Simulation summary

At the PBE+D3(BJ) level, the (101̄0) wurtzite lithium chloride surface (film thickness 3.4 Å) shows an ionization potential of 7.88 eV. At the DFT (PBEsol) level, the (010) orthorhombic FeAsCl surface in Pmn2₁ (film thickness 17.2 Å) (remark: doubtful) shows an ionization potential of 4.87 eV. At the DFT-LDA level, the (101̄0) wurtzite indium phosphide surface in P6₃mc (film thickness 14.2 Å) shows an ionization potential of 5.28 eV. In the lab, InP (F-43m) shows an ionisation energy of 5.7 eV (sum of gap and electron affinity). According to DFT (PBEsol), the (0001) surface of Lu2S3 in R-3c (12.0 Å film) has an ionization potential of 7.11 eV. At the optB88-vdW level, the (100) tetragonal GaIn₄Sb₅ surface in I4̄m2 (film thickness 7.0 Å) shows an ionization potential of 4.73 eV. According to DFT (PBEsol), the (101̄0) trigonal lithium hexafluorostannate surface in P3̄1m (film thickness 8.7 Å) has an ionization potential of 8.81 eV. At the DFT (PBEsol) level, the (100) orthorhombic TiWO₄ surface in Pmn2₁ (film thickness 5.7 Å) shows an ionization potential of 4.22 eV. According to DFT (r2SCAN), the (112̄0) rhombohedral B₂NP surface in R3m (film thickness 5.8 Å) has an ionization potential of 5.55 eV. According to DFT (PBEsol), the (100) surface of rutile TiO2 in P42/mnm (11.5 Å film) has an ionization potential of 7.65 eV. Measurements on TiO2 (P42/mnm) find an ionisation energy of 8.2 eV ((110) face). According to PBE+D3(BJ), Si substituting for C in a sheet of C (1 in 32) (remark: doubtful) has an ionization potential of 4.11 eV. According to DFT (PBE), a 2D sheet of tungsten diselenide has an ionization potential of 5.03 eV. At the DFT (PBEsol) level, the (112̄0) rhombohedral SnPbSe₂ surface in R3̄m (film thickness 8.5 Å) shows an ionization potential of 4.58 eV. According to DFT (PBEsol), the (001) facet of stishovite (silica) (film thickness 6.7 Å) has an ionization potential of 6.83 eV. Experimentally, SiO2 (amorphous) has an ionisation energy of 9.4 eV. According to DFT (PBE), the (110) zinc-blende aluminum antimonide surface (film thickness 13.2 Å) has an ionization potential of 4.82 eV. Experiment gives it an ionisation energy of 5.15 eV (single crystal, (110) face, photoelectric threshold). According to DFT (PBEsol), the (112̄0) rhombohedral RbCsClI surface in R3m (film thickness 10.2 Å) has an ionization potential of 5.18 eV. According to DFT (PBE), the (100) t-hafnium oxide surface (film thickness 10.7 Å) has an ionization potential of 5.75 eV.